Simulation summary

According to MACE-MPA-0 (machine-learned potential), BiFeO3 (R-3c) has a cell volume per atom of 12.4 Å³ per atom. Measurements on BiFeO3 (R3c) find a volume of 12.48 Å³/atom (diffraction). According to PET-MAD-S 1.6 (machine-learned potential), MgPb3S4 (R-3m) has a cell volume per atom of 24.4 Å³ per atom. According to r2SCAN+SOC, MgTaOs2 (P4/mmm) has a cell volume per atom of 15.5 Å³ per atom. According to r2SCAN+rVV10, Y2PdAuAl4 (Amm2) has a cell volume per atom of 19.0 Å³ per atom. According to r2SCAN+D3(BJ), HfSn2S6 (C2/m) has a cell volume per atom of 22.9 Å³ per atom. At the DFT (PBEsol) level, Cs2PdTeO6 (P-3m1) shows a cell volume per atom of 18.9 Å³ per atom. At the PET-OMat-S (machine-learned potential) level, Ag4Hg2SeSI4 (Cm) shows a cell volume per atom of 33.8 Å³ per atom. At the HSE06 hybrid DFT level, K5AuCl4 (C2/m) shows a cell volume per atom of 33.5 Å³ per atom. According to SCAN+rVV10, ScNi2Pt2Au (Imm2) has a cell volume per atom of 14.5 Å³ per atom. According to EAM (force field), PtAu4Cu5 (P4/mmm) has a cell volume per atom of 14.1 Å³ per atom. According to DFT (PBEsol), Ba3SrCa4Sn4 (Pm) has a cell volume per atom of 35.9 Å³ per atom. At the r2SCAN meta-GGA level, Hf2ZrNiPd3As4 (Cm) shows a cell volume per atom of 19.4 Å³ per atom. According to DFT (PBEsol), WRu (Pmma) has a cell volume per atom of 14.6 Å³ per atom. According to WC, Mg3PdAl3SnGe (P-6) has a cell volume per atom of 18.7 Å³ per atom. According to r2SCAN meta-GGA, Sc3SnO (P4/mbm) has a cell volume per atom of 17.7 Å³ per atom. At the PET-MAD-S 1.6 (machine-learned potential) level, Sc2Pd2Ga (Immm) shows a cell volume per atom of 18.1 Å³ per atom. At the DFT-LDA level, TaMo3C4 (Pm-3m) shows a cell volume per atom of 10.3 Å³ per atom. At the OFR2 level, Lu3Au5 (P-62m) shows a cell volume per atom of 20.5 Å³ per atom. At the N12 level, Ta2Mo (P4/mmm) shows a cell volume per atom of 16.8 Å³ per atom. According to r2SCAN+D3(BJ), Hf2TiSe4Te2 (C2/m) has a cell volume per atom of 26.2 Å³ per atom. According to HISS, Sc8Sn2SeS5 (Immm) has a cell volume per atom of 19.8 Å³ per atom. According to HSE06 hybrid DFT, Ag2HgSiS4 (Pmn21) has a cell volume per atom of 22.6 Å³ per atom. According to HSE12s, AuBe5-type HfNi5 (remark: doubtful) has a cell volume per atom of 12.7 Å³ per atom. According to r2SCAN meta-GGA, Co2Zr3Ge4 (C2/m) has a cell volume per atom of 16.3 Å³ per atom. According to DFT (PBEsol), MgC2 (C2/m) has a cell volume per atom of 11.9 Å³ per atom. At the rVV10 level, Hf2SnSe6 (P-31m) shows a cell volume per atom of 26.4 Å³ per atom. According to PET-OMAD-S (machine-learned potential), Mo4BSi (P4/mcc) has a cell volume per atom of 13.0 Å³ per atom. At the HSE06 hybrid DFT level, GeSi5 (P2/c) shows a cell volume per atom of 20.5 Å³ per atom. At the DFT (PBEsol) level, YScAg4 (P-1) shows a cell volume per atom of 19.3 Å³ per atom. At the r2SCAN meta-GGA level, KGeF3 (P2_1/m) shows a cell volume per atom of 18.4 Å³ per atom. According to MACE-MPA-0 (machine-learned potential), BaSrMg2Bi4 (I4mm) has a cell volume per atom of 34.1 Å³ per atom. According to PET-OMAD-S (machine-learned potential), BaIr2BAs (I4mm) has a cell volume per atom of 19.0 Å³ per atom.